{"compound": "TaTi3Mo4", "space_group": "Pmm2", "method": "r2SCAN meta-GGA", "volume [Å3/atom]": 16.4}
{"compound": "CdAl4As4Te", "space_group": "R3m", "method": "DFT-LDA", "volume [Å3/atom]": 24.2}
{"compound": "Ga₃PSb₂", "space_group": "I4̄m2", "system": "under an applied pressure of 0.5 GPa", "method": "r2SCAN meta-GGA", "volume [Å3/atom]": 25.6}
{"compound": "InCu", "space_group": "Pmma", "method": "DFT (PBEsol)", "volume [Å3/atom]": 16.8}
{"compound": "SrCa2Ga", "space_group": "P4mm", "method": "HSE06 hybrid DFT", "volume [Å3/atom]": 36.4}
{"compound": "BaSr3Ca4Sn4", "space_group": "Pm", "method": "PET-MAD-S 1.6 (machine-learned potential)", "volume [Å3/atom]": 35.8}
{"compound": "ordered Hf₀.₅Zr₀.₅Ag", "space_group": "P4mm", "method": "r2SCAN+SOC", "volume [Å3/atom]": 19.6}
{"compound": "Ca2PbSb2", "space_group": "Immm", "method": "HSE06 hybrid DFT", "volume [Å3/atom]": 30.4}
{"compound": "intermetallic CaMgIn₂", "space_group": "Fm3̄m", "method": "TPSS", "volume [Å3/atom]": 25.3}
{"compound": "Na₆In₂As₃P", "space_group": "Cm", "method": "DFT (PBEsol)", "volume [Å3/atom]": 25.3}
{"compound": "titanium tantalum indium carbide (TiTaInC)", "space_group": "P6₃mc", "method": "HSE06 hybrid DFT", "volume [Å3/atom]": 15.0}
{"compound": "Cs2WO2S2", "space_group": "C2/c", "method": "HSE06 hybrid DFT", "volume [Å3/atom]": 30.8}
{"compound": "intermetallic LuPdCuSn", "space_group": "F4̄3m", "method": "PET-MAD-S 1.6 (machine-learned potential)", "volume [Å3/atom]": 17.9}
{"compound": "SrGeF", "space_group": "R-3m", "method": "r2SCAN meta-GGA", "volume [Å3/atom]": 20.8}
{"compound": "nickel platinum fluoride (NiPtF₆)", "space_group": "R3̄", "system": "-0.75% (101̄0) biaxial strain", "method": "SevenNet-0 (machine-learned potential)", "volume [Å3/atom]": 12.8, "experimental value": "unstrained NiPtF6 (R-3): volume = 12.00 Å³/atom (diffraction)"}
{"compound": "intermetallic NbW", "space_group": "P4/nmm", "method": "MS1", "volume [Å3/atom]": 16.6}